| compound | symmetry | system | observed | functional | remark | result |
|---|---|---|---|---|---|---|
| Ti2CGe | R3m | - | - | r2SCAN+SOC | - | formation energy -0.89 eV per atom |
| MnSe | I-4m2 | - | MnSe (P63mc): volume 24.70 Å³/atom (diffraction) | SevenNet-0 (machine-learned potential) | doubtful | volume 26.4 Å³ per atom |
| Ba2SrPbTe2S2 | P2/m | - | - | PBEsol | - | formation energy -1.51 eV per atom |
| Mo2GaC | P63/mmc | on the lattice of Hf2GaC | - | r²SCAN | - | mean distance to the nearest neighbour 2.400 Å; mean distance from the Mo site to its 3 nearest neighbours 2.184 Å |
| BaRaTe6 | P-4 | - | - | PET-MAD-S 1.6 (machine-learned potential) | - | volume 37.4 Å³ per atom |
| In5NP3As | Imm2 | - | - | r²SCAN | doubtful: the gap is so narrow that the bands may be inverted | hole mass (harmonic mean over directions) 0.065 m_e |
| ordered Ga0.5Al0.5P | R-3m | +1% biaxial strain in the (0001) plane | - | PET-OMAD-S (machine-learned potential) | - | energy relative to the unstrained cell 2.085 meV/atom; mean in-plane stress, positive in tension 1.597 GPa |
| NbWSSe3 | P3m1 | -0.8% biaxial strain in the (0001) plane | - | GFN1-xTB (tight binding) | doubtful: it relaxed to a cell whose proportions differ from the given one's by over 8%; without LO-TO splitting | highest zone-center phonon 336 cm⁻¹ |
| BaPbSe3 | C2/m | - | - | HSEsol | - | calculated band gap 0.83 eV |
| CaSnSSe | Pmm2 | - | - | PET-MAD-S 1.6 (machine-learned potential) | - | formation energy -1.39 eV per atom |
| AgSn2 | Pnnm | - | - | LDA | - | density of states within about 0.2 eV of the Fermi level 0.397 states/eV per atom |
| Ca2LaCu | P4mm | - | - | r2SCAN+SOC | - | density of states within about 0.2 eV of the Fermi level 1.188 states/eV per atom; mean Fermi velocity 2.374 10⁵ m/s |